[CHGNet 0.3.0 (machine-learned potential)] CsScMo₂O₈ in P3̄m1: mean atomic volume = 21.2 Å³/atom
[DFT (PBEsol)] LiTaO3 in Pnma: mean atomic volume = 10.1 Å³/atom; vs experimental value: LiTaO3 (R3c): volume = 10.57 Å³/atom (293 K, diffraction)
[DFT (PBE)] InGaBi₂ in P4/mmm, +1.5% biaxial strain in the (001) plane: mean atomic volume = 28.5 Å³/atom
[PET-MAD-S 1.6 (machine-learned potential)] HfSi₄C₅ in R3m: mean atomic volume = 11.4 Å³/atom